Calculated properties

Calculations on Ge₂Sb₂Se₅ in Cm with PBEsol yield a volume of 25 Å³ per atom.

With PBE, we obtain for CoMg5O6 in P3m1 a volume of 12 Å³ per atom.

With r²SCAN, we obtain for B33 ZrCu (ε_biax = -3% in the (100) plane) a volume of 17 Å³ per atom.

Calculations on ordered PtS₀.₅Se₁.₅ in P2/m (under uniaxial strain of -3% in the [010] direction) with PBE+D3(BJ) yield a volume of 19 Å³ per atom.

With SevenNet-l3i5 (machine-learned potential), we obtain for ordered InP₀.₂As₀.₄Sb₀.₄ in Imm2 a volume of 32 Å³ per atom.

With PBE+D3(BJ), we obtain for gold dioxide (AuO₂) in Cmcm a volume of 14 Å³ per atom.

Calculations on titanium (Ti) in Fm3̄m with PBE yield a volume of 17 Å³ per atom. In the lab, Ti (P63/mmc) shows a volume of 17.66 Å³/atom (diffraction).

Calculations on ScInCd2Al2O8 in Pm with r²SCAN yield a volume of 12 Å³ per atom.

With PBE, we obtain for ZrFeP in P-62m a volume of 14 Å³ per atom.

Calculations on ordered Sn₁.₅Ge₀.₅SiN₄ in C2 (under uniaxial strain of +0.8% in the [010] direction) with PET-OMAD-S (machine-learned potential) yield a volume of 12 Å³ per atom.

Calculations on In6As5Sb in P3m1 (-4.5% biaxial strain in the (11-20) plane) with PBEsol yield a volume of 28 Å³ per atom.

Calculations on Zn4S3Te in Cm with PBE+D3(BJ) yield a volume of 22 Å³ per atom.

With PBE, we obtain for WZrN₂ in P6̄m2 a volume of 11 Å³ per atom.

Calculations on GeSn5N8 in I-4 with r²SCAN yield a volume of 14 Å³ per atom.

Calculations on Mn₃SeO₆ in R3̄ with CHGNet 0.3.0 (machine-learned potential) yield a volume of 12 Å³ per atom.

With MACE-MPA-0 (machine-learned potential), we obtain for Zn₂NiLa in Cmmm (under uniaxial strain of +2.4% in the [010] direction) a volume of 20 Å³ per atom.

Calculations on TiWS₃Te in P3m1 with PBE+D3(BJ) yield a volume of 19 Å³ per atom.

Calculations on rock salt zirconium mononitride in Fm3̄m with MS2 yield a volume of 12 Å³ per atom. Experimentally, it has a volume of 11.99 Å³/atom (diffraction).

With PBEsol, we obtain for Sn2SiGeSe8 in Pmmm a volume of 25 Å³ per atom.

Calculations on CdSnO2 in P4/nmm with rev-vdW-DF2 yield a volume of 20 Å³ per atom.

Calculations on ordered Na₀.₅Li₀.₅Te in P6₃/mmc (at a pressure of 1.5 GPa) with PBE yield a volume of 28 Å³ per atom.

Calculations on SnSSe in P3m1 with rev-vdW-DF2 yield a volume of 25 Å³ per atom.

Calculations on hexagonal close-packed lutetium with PBE yield a volume of 29 Å³ per atom. Experiment gives it a volume of 29.69 Å³/atom (diffraction).

Calculations on IrNi3Ge2Si2 in Pm with PBE yield a volume of 14 Å³ per atom.

Calculations on ordered Ge₀.₅Sn₀.₅S₀.₅Se₀.₅ in R3m with r²SCAN yield a volume of 24 Å³ per atom.

Calculations on AlIn₆P₇ in I4̄m2 (ε_biax = +4.5% in the (001) plane) with MACE-MPA-0 (machine-learned potential) yield a volume of 27 Å³ per atom.

Calculations on β-pyrochlore W₂CsO₆ (ε_biax = +2% in the (001) plane) with PET-OMat-S (machine-learned potential) yield a volume of 17 Å³ per atom.

With LDA, we obtain for ordered Ga₀.₂₅Al₀.₇₅Sb in P4̄m2 (at a pressure of 4 GPa) a volume of 27 Å³ per atom.

With PBEsol, we obtain for GeSi₂P₄ in P2₁/m (ε_biax = -1.2% in the (100) plane) a volume of 22 Å³ per atom.

With PBE, we obtain for ordered InP₀.₅As₀.₂₅Sb₀.₂₅ in P4̄m2 a volume of 29 Å³ per atom.

With PBEsol, we obtain for ordered Ga₀.₅Al₁.₅O₃ in Cm (ε_biax = +1.5% in the (001) plane) a volume of 10 Å³ per atom.

Calculations on manganese disulfide (MnS₂) in Pnma with PET-OMat-S (machine-learned potential) (remark: doubtful: it relaxed to a cell whose proportions differ from the given one's by over 8%) yield a volume of 17 Å³ per atom. Experimentally, MnS2 (Pa-3) has a volume of 18.76 Å³/atom (diffraction).